DFT results

FeScCl6, sheet, -1% equibiaxial in-plane strain by PW91 -> largest on-site spin moment 3.880 Bohr magnetons
Bi2S3, sheet by DFT (LDA) -> E_f -0.35 eV atom⁻¹
Si3CGe2 (Imm2, #44), +1.5% equibiaxial strain in (001) by PBE+SOC -> calculated E_gap 0.00 eV
LiInSe (P4/mmm, #123) by MACE-MPA-0 (machine-learned potential) -> Voigt–Reuss–Hill shear modulus 7.08 GPa, polycrystalline Young's modulus (Hill) 19.26 GPa, elastic modulus C11 36.45 GPa, elastic modulus C12 19.82 GPa, elastic modulus C13 1.52 GPa, elastic modulus C33 95.68 GPa
Bi4Pt4Y3La (Cm, #8), +1.2% equibiaxial strain in (001) by DFT-PBEsol -> distance from La to its farthest first-shell neighbor 2.985 Å, relative change in the (001) interplanar spacing -1.037 %
BeKSb (P6_3/mmc, #194) by PET-MAD-S 1.6 (machine-learned potential) -> incompressibility 33 GPa
In2MgLi (F-43m, #216) by DFT-PBEsol -> lattice parameter along the a axis 7.051 Å, D_calc 4.943 g/cc, average nearest-neighbor distance 3.053 Å, shortest Mg–neighbor distance in the first coordination shell 3.053 Å, distance from Mg to its farthest first-shell neighbor 3.053 Å
Mn2ZnTe4 (Fd-3m, #227), -0.75% equibiaxial strain in (111) by DFT-PBE -> volume 26.9 Å3/atom
zinc-blende CdS, +2% strain along [001], no Poisson relaxation by Stillinger-Weber (force field) -> strain energy 3.280 meV per atom, uniaxial stress (tension positive) 2.094 GPa
B82 InNi2 by DFT-r2SCAN -> volume 13.7 Å3/atom; vs experiment: volume = 12.97 Å³/atom (diffraction)
NbTi9 (P-6m2, #187), at 10 GPa by DFT-PBEsol -> volume 15.6 Å3/atom
BiSb (R3m, #160), +4.5% strain along [0001], no Poisson relaxation by DFT (LDA) -> lowest optical phonon frequency at Γ (imaginary shown as negative) 94.08 cm-1
zinc-blende InAs (F-43m), -1% uniaxial strain along [111] by DFT-PBEsol -> lowest optical phonon frequency at Γ (imaginary shown as negative) 210.6 cm-1
RuW (P4/mmm, #123), lattice fixed to that of NbRu by DFT-PBEsol -> elastic modulus C44 88.30 GPa
CuCs2Cl4 (I4/mmm, #139) by SevenNet-l3i5 (machine-learned potential) (remark: without LO-TO splitting) -> top zone-centre optical mode 255 cm-1
wurtzite BeTe (P6_3mc, #186), -0.75% equibiaxial strain in (0001) by DFT-PBEsol -> lattice parameter along the a axis 3.918 Å, c 6.536 Å, D_calc 5.221 g/cc, average nearest-neighbor distance 2.411 Å, shortest Be–neighbor distance in the first coordination shell 2.411 Å, distance from Be to its farthest first-shell neighbor 2.433 Å; vs experiment: unstrained BeTe (zincblende, F-43m): density = 5.09 g/cm³ (calculated (X-ray) density)